Cu2Fe5(PO4)6 (P-1): calculated and measured properties

### Volume
| source | value | notes |
|---|---|---|
| r2SCAN+U | 11.05 Å³/atom | calculated |
| measured | 10.98 Å³/atom | diffraction |